Simulation summary

Crystal  Symmetry  System  Theory  Remark  Result  measured
hexagonal rhenium triboride (21-30)  P-6m2  -  r2SCAN  -  E_surf 3.47 J/m²  -
Zn2BeTe3  Cmc21  -  HSE06  -  V/N 26.6 Å3/atom  -
Y6Al2BC  Fm-3m  -  r2SCAN  -  V/N 24.3 Å3/atom  -
cubic PaCoPb  F-43m  -  r2SCAN  -  V/N 22.0 Å3/atom  -
cubic CoCu7Ga8Al8  F-43m  -  r2SCAN  -  redness minus yellowness (a* − b*) 13  -
tetragonal Y4Ga2N  I4/mmm  -  r2SCAN  -  total magnetic moment per atom 0.00 μ_B/atom  -
rhombohedral KNa11Al4F24  R3  -  r2SCAN  -  formation enthalpy -3.39 eV/atom  -
BaPo  Fm-3m  temperature: 300  Boltzmann equation in r2SCAN  -  average κ_L at 300 K (BTE, r2SCAN) 5.59 W/(m·K); smallest eigenvalue of the κ_L tensor at 300 K (r2SCAN-BTE) 5.59 W/(m·K); anisotropy factor κ_lat(max)/κ_lat(min) at T = 300 K from the BTE with the r2SCAN meta-GGA 1.00; r2SCAN BTE mode-averaged phonon linewidth normalized by frequency at 300 K 1.11 %; ratio of coherence conductivity κ_c to total lattice thermal conductivity κ_L at 300 K (BTE with the r2SCAN functional) 0.71 %  -
tetragonal ordered Mg0.2Zn0.8S  I-4  -  r2SCAN+rVV10  -  crystallographic density D_x 3.71 g/cm³; formation energy ΔE_cp relative to the most competing phases 20 meV atom⁻¹; E_coh per atom 3.49 eV/atom  -
trigonal HgAs2  P-3m1  -  perturbation theory (r2SCAN)  -  electronic relative permittivity ε_el provided to AMSET 11.1  -
rhombohedral Ba2ZnTeO6  R-3m  -  r2SCAN+rVV10 with independent particles and HSE06's gap  -  Abbe number 40.7; spread in the absorption edge across light polarizations 0.11 eV; independent-particle electronic dielectric constant 3.77; photovoltaic efficiency limit for an absorber thickness of 500 nm 0.0 %; α(589 nm) 0.00 per μm  -
zinc-blende BePo  F-43m  -  r2SCAN+rVV10  -  G-modulus 35 GPa; Young's modulus 85 GPa  -
rhombohedral KTmS2  R-3m  -  r2SCAN+rVV10  -  V/N 24.6 Å3/atom  volume = 24.92 Å³/atom (293 K, diffraction)
monoclinic Ta2W3Si10  C2/m  -  r2SCAN  -  G-modulus 172 GPa; Young's modulus 408 GPa  -
CaV2O4  P21  double counting: following, kelvin: 600  PBEsol+DMFT at 600 K  -  magnetic-ion contribution to the states at the poorer edge of the DMFT gap (0 if there is no gap or a wide band sets it) 0.00 %  -
trigonal Mg2ZnP2  P3m1  -  r2SCAN, of the electrons alone, at long wavelengths  -  birefringence 0.073; refr. index 3.048  -
La3Cu3BiSb3  C2  -  derived from AMSET without the carriers' screening of phonons (r2SCAN's bands fitted to HSE06's, with spin-orbit coupling), and from the phonons' Boltzmann equation (r2SCAN)  -  figure of merit zT at 900 K and optimal hole doping, with κ_l scaled from its 300 K value 1.75  -
trigonal ZnSn4Te5  P3m1  -  r2SCAN+rVV10  -  crystallographic density D_x 6.13 g/cm³; formation energy ΔE_cp relative to the most competing phases 30 meV atom⁻¹; E_coh per atom 3.08 eV/atom  -
triclinic (BF3)(SeOF2)(CF4)2  P1  -  r2SCAN+D4  -  total magnetic moment per atom 0.00 μ_B/atom  -
rhombohedral ZnHfF6  R-3  -  r2SCAN  -  V/N 14.5 Å3/atom  -
tetragonal SrCu9Ge4  I4/mcm  -  r2SCAN  -  ρ_ph(300 K) along the best-conducting direction (r2SCAN) 18.31 μΩ-cm  -
hexagonal MoBe2C2  P6_3/mmc  -  r2SCAN  -  G-modulus 247 GPa; Young's modulus 572 GPa  -
Li2Nb3N4  R-3m  -  r2SCAN  -  theoretical band gap E_g 0.00 eV  -
ilmenite nickel titanate  R-3  -  r2SCAN with the gap of HSE06, with independent particles  -  extinction coefficient κ of the film at a wavelength of 193 nm 1.00; refractive index n of the film at 193 nm 2.36  -
monoclinic Ga2Ti3O7  P2_1/m  -  r2SCAN+U  -  V/N 13.6 Å3/atom  -
orthorhombic Pt4Zn3Ga (301)  Pmmm  -  r2SCAN+rVV10  -  E_surf 1.62 J/m²  -
SrO2  C2/c  -  r2SCAN+rVV10  -  G-modulus 24 GPa; Young's modulus 63 GPa  -
rhombohedral NaGaAlSnAs3  R3m  temperature: 300  Boltzmann equation in PET-MAD, on a structure that the potential relaxed and DFT didn't  -  off-diagonal share of the lattice thermal conductivity at 300 K in an MLIP-based BTE calculation 0.90 %; relative contribution of four-phonon processes to the scattering of heat-carrying modes at 300 K, from the Boltzmann transport equation with a machine-learned potential 11.3 %; MFP below which phonons contribute 50% of κ_lat at 300 K (ML potential, BTE) 31.5 nm; BTE-calculated a-axis lattice thermal conductivity κ_L at T = 300 K using a machine learning potential (MLP) 8.75 W/(m·K); phononic thermal conductivity κ_ph parallel to the crystallographic b axis at 300 K from the BTE with a machine learning potential (MLP) 8.75 W/(m·K); lattice contribution to the c-axis thermal conductivity at 300 K from Boltzmann transport theory with a machine learning potential (MLP) 1.59 W/(m·K)  -
tetragonal BeAl2GeN4  I-4  -  r2SCAN  without LO-TO splitting  highest Γ-point phonon frequency 771 cm^-1  -
orthorhombic LuCuO2 (010)  Pnma  -  r2SCAN  -  E_surf 0.92 J/m²  -
monoclinic Ag3Ir5S9  C2/m  -  HSE06  -  V/N 18.8 Å3/atom  -
rhombohedral Ca3LaY2Se2S3I2  R3m  -  r2SCAN+rVV10  -  reflectivity difference ΔR between polarisations at λ = 555 nm 0 points  -